Calculated properties

We ran PET-OMAD-S (machine-learned potential) on ordered Ga0.5Al0.5Sb (space group #216) and found that its energy of formation is -0.12 eV per atom.
When PdAu3Sn (space group #156) is calculated with PET-OMat-S (machine-learned potential), the energy of formation is -0.15 eV per atom.
When Ge2SiN4 (space group #11) ((001)-plane biaxial strain: +3%, cell clamped out of plane) is calculated with HSE06@PBE, the calculated band gap is 3.88 eV.
When Fe2PtNi2 (space group #8) is calculated with GGA-PBEsol, the volume is 11.8 Å³ per atom.
When MoVSn2Se8 (space group P2/m) is calculated with GGA-PBE, the density of states within about 0.4 eV of the Fermi level is 0.580 states/eV per atom.
When CdPbO2 (space group #99) (under 1.5 GPa pressure) is calculated with rev-vdW-DF2, the calculated band gap is 1.35 eV.
When Li4Nb3Mn3Te2O16 (space group Cm) is calculated with r²SCAN (remark: not the ground state; doubtful), the mean electron mass is 4.42 electron masses.
When Sc3Ti2N3O4 (space group #119) is calculated with SCAN, the mean electron mass is 0.82 electron masses.
When Pt3TeSSe4 (space group #8) (under 2 GPa pressure) is calculated with r2SCAN+D3(BJ), the volume is 20.4 Å³ per atom.
We ran AM05 on AgSbSe2 (space group #156) and found that its volume is 29.4 Å³ per atom.
When Fe3CoNi2 (space group #12) (uniaxially strained by +2% along [001]) is calculated with r²SCAN, the density of states within about 0.2 eV of the Fermi level is 0.829 states/eV per atom, the spin polarisation near the Fermi level is -67.40 % and the largest spin moment on one atom is 2.922 μB.
We ran DFT-LDA on NaS (space group #221) and found that its density of states within about 0.2 eV of the Fermi level is 0.804 states/eV per atom, its mean Fermi velocity is 5.495 10⁵ m/s and its energy relative to the P-62m structure is 328.5 meV/atom.
We ran GGA-PBE on Ni2GeSi (space group Pmc21) (+1.5% biaxial strain in the (001) plane) and found that its density of states at the Fermi level is 0.291 states/eV per atom.
We ran PBEsol+D3(BJ) on ordered Si0.5Ge0.5O2 (space group #109) (uniaxially strained by -2% along [001]) and found that its calculated band gap is 3.23 eV.
We ran PET-OMat-S (machine-learned potential) on HgBe3S3Se (space group P3m1) (remark: without LO-TO splitting) and found that its top optical phonon is 599 cm⁻¹.
We ran MACE-MPA-0 (machine-learned potential) on Ti2TaWN4 (space group #156) ((0001)-plane biaxial strain: +3%, cell clamped out of plane) and found that its energy relative to the unstrained cell is 39.36 meV/atom and its mean in-plane stress, positive in tension is 19.11 GPa.
We ran GGA-PBEsol on MgCd2MnS4 (space group #6) (+5.4% shear, axes [100] and [001]) and found that its net moment is 0.62 μB per atom.
We ran DFT-LDA on TiTa5Al2C4 (space group #156) (uniaxially strained by -1.6% along [11-20]) and found that its mean transverse strain is 0.374 %.
We ran AM05 on Ti3NiSi4 (space group #25) and found that its calculated band gap is 0.00 eV.
We ran PET-OMat-S (machine-learned potential) on ordered Cd0.5Zn0.5S (space group #160) (+1.12% shear, axes [11-20] and [1-100]) and found that its energy relative to the unstrained cell is 0.247 meV/atom and its shear stress is 0.301 GPa.
When cubic PbTiO3 (space group Pm-3m) is calculated with MS2, the volume is 12.2 Å³ per atom. Experimentally, PbTiO3 (P4mm) has a volume of 12.63 Å³/atom (diffraction).
When rocksalt GaAs is calculated with PET-OMat-S (machine-learned potential), the volume is 19.6 Å³ per atom. Measurements on GaAs (F-43m) find a volume of 22.59 Å³/atom (diffraction).
We ran SCAN on a sheet of AuCl (+1% biaxial strain in its plane) and found that its electron affinity is 3.10 eV.
We ran rVV10 on VNbS4 (space group #187) and found that its density is 3.950 g/cm³, its mean distance to the nearest neighbour is 2.448 Å, its lattice constant a is 3.300 Å, its lattice constant c is 12.13 Å and its mean distance from the V site to its 6 nearest neighbours is 2.409 Å.